optPBE-vdW run on NiCu6Zn (space group #123) finished: average volume per atom = 12.2 Å^3/atom
GGA-PBEsol run on MgIn2 (space group I4/mmm), +4.5% uniaxial strain along [110], other dimensions held finished: min. optical phonon freq. at Γ (imag. as negative) = 48.07 1/cm
PBEsol+DMFT run on Ti3RuCoCu (space group #139) finished: maximum dynamically screened moment of a d shell in the paramagnetic state = 0.506 Bohr magnetons, max. instantaneous d moment = 1.635 Bohr magnetons, quasiparticle mass enhancement = 1.456
GGA-PBEsol run on Sc6MnGeN (space group #216) finished: average volume per atom = 18.3 Å^3/atom
rev-vdW-DF2 run on MoSe2 (space group P-6m2), at 2 GPa finished: calculated E_g (direct) = 1.475 eV [experiment: MoSe2 (P63/mmc) at ambient pressure: smallest direct gap 1.47 eV (single crystal, optical absorption)]
r2SCAN+rVV10 run on TiNiAl4 (space group #2) (remark: doubtful: it includes the strain energy of another functional's geometry) finished: ΔE relative to the F222 configuration = -104.1 meV/atom
optB86b-vdW run on NiAg2CuIn2 (space group #156) finished: mean density of states in a window of roughly ±0.2 eV centred on E_F = 0.324 states/eV per atom
BEEF-vdW run on Li4NpO5 (space group #87) finished: C44 = 61.46 GPa, maximum spin magnetic moment on a single atom = 1.208 Bohr magnetons, Poisson's ratio (Voigt–Reuss–Hill average) = 0.224, longitudinal acoustic velocity (polycrystalline average) = 5.192 km/s, transverse acoustic velocity v_T in polycrystalline form = 3.097 km/s, Debye temperature (elastic) = 472.8 K
MACE-MPA-0 (machine-learned potential) run on Yb2AgAuIn4 (space group #38), +3% axial strain in the [010] direction finished: strain-induced change in total energy = 3.355 meV/atom, uniaxial tensile stress (negative in compression) = 1.531 GPa
WC run on CaPb2S3 (space group #164) finished: electron effective mass = 0.23 m_0
SCAN+rVV10 run on WTi2Al3 (space group #38), -2.4% axial strain in the [001] direction finished: mean density of states in a window of roughly ±0.2 eV centred on E_F = 0.648 states/eV per atom
HSE run on Fr2AsOF5 (space group I4mm), -2.4% uniaxial strain along [110], other dimensions held finished: calculated E_g (direct) = 5.286 eV
BLYP run on CaAgO2 (space group #123) finished: mean density of states in a window of roughly ±0.2 eV centred on E_F = 0.338 states/eV per atom, average band velocity magnitude at E_F = 5.501 10⁵ m/s
GGA-PBEsol run on KAuCdSe2 (space group #13) finished: min. optical phonon freq. at Γ (imag. as negative) = 13.42 1/cm
evGW@r2SCAN run on Pb3MgSe4 (space group I4/mmm) finished: calculated E_g (direct) = 0.896 eV, median photon energy hν for optical transitions = 3.366 eV
optPBE-vdW run on VTe2 (space group R3m), at 1 GPa finished: average volume per atom = 25.8 Å^3/atom [experiment: VTe2 (C2/m) at ambient pressure: volume 24.47 Å³/atom (diffraction)]
HSE run on Cu3AsS4 (space group #7) (remark: doubtful: it includes the strain energy of another functional's geometry) finished: formation energy from the elements = -0.13 eV per atom [experiment: Cu3AsS4 (phase not stated): formation enthalpy -172.2 kJ/mol (298 K, EMF)]
GGA-PBEsol run on Ga2AlAs3 (space group Cmc21) finished: electron effective mass = 0.06 m_0
BEEF-vdW run on Cd2AlIn3Se8 (space group #166) finished: electron effective mass = 0.06 m_0
r2SCAN+rVV10 run on RhRu7 (space group Fm-3m) finished: average volume per atom = 13.4 Å^3/atom
HSE run on TiCoNi2Ge2 (space group #99) finished: calculated bandgap = 0.00 eV
rev-vdW-DF2 run on Ge4Zn2O4Br3Cl (space group P1) finished: average volume per atom = 18.7 Å^3/atom
GGA-PBEsol run on Zn7S3Se4 (space group #44), biaxially strained by +0.5% in the (001) plane finished: average volume per atom = 21.1 Å^3/atom
MACE-MPA-0 (machine-learned potential) run on YRh2GeP (space group #107) finished: formation energy from the elements = -1.03 eV per atom